As1 Bi3 Cd4 K2 Na2 in I4mm, No. 107
functional: PET-OMat-S (machine-learned potential)
Voigt–Reuss–Hill shear modulus: 3.74 GPa
polycrystalline Young's modulus (Hill): 10.49 GPa
maximum phonon frequency at Γ (simulation cell): 140.5 1/cm
energy of mixing ΔE_mix (reference states: KNaCd₂Bi₂ and KNaCd₂As₂, both in space group P4mm): 16.62 meV atom⁻¹
polycrystalline Poisson's ratio ν (Hill average): 0.403
polycrystalline P-wave velocity: 2.039 km s⁻¹

Ca1 O6 Ta2 in P4/mmm, No. 123
functional: SOGGA
Voigt–Reuss–Hill shear modulus: 96.16 GPa
polycrystalline Young's modulus (Hill): 250.8 GPa
single-crystal elastic constant C11: 453.2 GPa
single-crystal elastic constant C12: 57.79 GPa
single-crystal elastic constant C13: 107.0 GPa

N5 Sc4 Y1 in I4/m, No. 87
functional: PET-OMAD-S (machine-learned potential)
Voigt–Reuss–Hill shear modulus: 148.3 GPa
polycrystalline Young's modulus (Hill): 353.2 GPa
single-crystal elastic constant C11: 392.0 GPa
single-crystal elastic constant C12: 90.85 GPa
single-crystal elastic constant C13: 89.71 GPa
single-crystal elastic constant C33: 388.9 GPa

BaCaPdCd in R3m
functional: MACE-MPA-0 (machine-learned potential)
Voigt–Reuss–Hill shear modulus: 6.64 GPa
polycrystalline Young's modulus (Hill): 18.11 GPa
single-crystal elastic constant C11: 34.98 GPa
single-crystal elastic constant C12: 30.43 GPa
single-crystal elastic constant C13: 13.30 GPa
single-crystal elastic constant C33: 26.42 GPa

H6 Lu1 Na1 Ru1 in F4̄3m, No. 216
functional: PET-OMAD-S (machine-learned potential)
Voigt–Reuss–Hill shear modulus: 34.26 GPa
polycrystalline Young's modulus (Hill): 87.50 GPa
single-crystal elastic constant C11: 112.4 GPa
single-crystal elastic constant C12: 41.93 GPa
single-crystal elastic constant C44: 33.64 GPa
polycrystalline Poisson's ratio ν (Hill average): 0.277

As1 Bi2 In4 P1 in I4̄, No. 82
functional: PET-MAD-S 1.6+D3(BJ) (machine-learned potential)
Voigt–Reuss–Hill shear modulus: 22.64 GPa
polycrystalline Young's modulus (Hill): 58.90 GPa
maximum phonon frequency at Γ (simulation cell): 297.6 1/cm
energy of mixing ΔE_mix (reference states: In₂AsBi and In₂PBi, both in space group I4̄2d): 0.027 meV atom⁻¹
polycrystalline Poisson's ratio ν (Hill average): 0.301
polycrystalline P-wave velocity: 3.506 km s⁻¹

As4 Ga5 P1 in I4̄m2, No. 119
functional: PET-MAD-S 1.6 (machine-learned potential)
Voigt–Reuss–Hill shear modulus: 41.90 GPa
polycrystalline Young's modulus (Hill): 103.5 GPa
single-crystal elastic constant C11: 128.6 GPa
single-crystal elastic constant C12: 21.09 GPa
single-crystal elastic constant C13: 46.08 GPa
single-crystal elastic constant C33: 103.5 GPa

Mg1 Si1 Zr2 in P4/mmm, No. 123
functional: PET-MAD-S 1.6 (machine-learned potential)
Voigt–Reuss–Hill shear modulus: 42.84 GPa
polycrystalline Young's modulus (Hill): 111.1 GPa
single-crystal elastic constant C11: 129.0 GPa
single-crystal elastic constant C12: 94.07 GPa
single-crystal elastic constant C13: 62.85 GPa
single-crystal elastic constant C33: 126.5 GPa

K3 Rh3 Se5 Te1 in Cm, No. 8
functional: PET-OMat-S (machine-learned potential)
Voigt–Reuss–Hill shear modulus: 24.64 GPa
polycrystalline Young's modulus (Hill): 62.98 GPa
maximum phonon frequency at Γ (simulation cell): 218.2 1/cm
energy of mixing ΔE_mix (reference states: KRhSe₂ and KRhTe₂, both in space group R3̄m): 11.45 meV atom⁻¹
polycrystalline Poisson's ratio ν (Hill average): 0.278
polycrystalline P-wave velocity: 3.851 km s⁻¹

Cd1 Hg1 Se4 Zn2 in I4̄, No. 82
functional: MACE-MPA-0+D3(BJ) (machine-learned potential)
Voigt–Reuss–Hill shear modulus: 16.74 GPa
polycrystalline Young's modulus (Hill): 45.49 GPa
maximum phonon frequency at Γ (simulation cell): 213.4 1/cm
energy of mixing ΔE_mix (reference states: CdZnSe₂ and HgZnSe₂, both in space group I4̄2d): 0.181 meV atom⁻¹
polycrystalline Poisson's ratio ν (Hill average): 0.359
polycrystalline P-wave velocity: 3.526 km s⁻¹

C2 Si1 Ti1 in R3m, No. 160
functional: PET-OMAD-S (machine-learned potential)
Voigt–Reuss–Hill shear modulus: 69.54 GPa
polycrystalline Young's modulus (Hill): 184.8 GPa
single-crystal elastic constant C11: 318.7 GPa
single-crystal elastic constant C12: 104.5 GPa
single-crystal elastic constant C13: 106.0 GPa
single-crystal elastic constant C33: 346.6 GPa

As3 Ga3 In1 N1 in Cm, No. 8
functional: PET-OMAD-S (machine-learned potential)
Voigt–Reuss–Hill shear modulus: 34.11 GPa
polycrystalline Young's modulus (Hill): 88.36 GPa
maximum phonon frequency at Γ (simulation cell): 498.1 1/cm
energy of mixing ΔE_mix (reference states: Ga₄NAs₃ and In₄NAs₃, both in space group Cm): 49.32 meV atom⁻¹
polycrystalline Poisson's ratio ν (Hill average): 0.295
H_V (empirical estimate): 5.151 GPa

low quartz (SiO₂)
functional: DFT-PBEsol
Voigt–Reuss–Hill shear modulus: 39.55 GPa
polycrystalline Young's modulus (Hill): 82.06 GPa
single-crystal elastic constant C11: 75.04 GPa
single-crystal elastic constant C12: 2.89 GPa
single-crystal elastic constant C13: 5.72 GPa
single-crystal elastic constant C33: 88.48 GPa
lab value: shear modulus 44.1 GPa (single crystal, Hill average of measured single-crystal constants), Young's modulus 76 GPa (quartz, single crystal, whisker, along whisker axis), C11 86.74 GPa (quartz, single crystal, 298 K), C12 6.99 GPa (α-quartz, single crystal, 298 K), C13 11.91 GPa (alpha quartz, single crystal), C33 106.1 GPa (quartz, single crystal)

Hf1 Mo1 Rh1 Ta1 in P4mm, No. 99
functional: PET-OMat-S (machine-learned potential)
Voigt–Reuss–Hill shear modulus: 72.04 GPa
polycrystalline Young's modulus (Hill): 192.6 GPa
single-crystal elastic constant C11: 300.8 GPa
single-crystal elastic constant C12: 175.9 GPa
single-crystal elastic constant C13: 118.6 GPa
single-crystal elastic constant C33: 344.4 GPa

Au1 Pd2 V1 in P4/mmm, No. 123
functional: PET-OMAD-S (machine-learned potential)
Voigt–Reuss–Hill shear modulus: 64.87 GPa
polycrystalline Young's modulus (Hill): 174.9 GPa
single-crystal elastic constant C11: 310.4 GPa
single-crystal elastic constant C12: 110.4 GPa
single-crystal elastic constant C13: 157.1 GPa
single-crystal elastic constant C33: 259.7 GPa

Al1 Mg2 O8 Sc3 in R3̄m, No. 166
functional: PET-MAD-S 1.6 (machine-learned potential)
Voigt–Reuss–Hill shear modulus: 84.55 GPa
polycrystalline Young's modulus (Hill): 215.9 GPa
maximum phonon frequency at Γ (simulation cell): 661.3 1/cm
energy of mixing ΔE_mix (reference states: MgAl₂O₄ and MgSc₂O₄, both in space group Fd3̄m): 39.94 meV atom⁻¹
polycrystalline Poisson's ratio ν (Hill average): 0.277
polycrystalline P-wave velocity: 8.786 km s⁻¹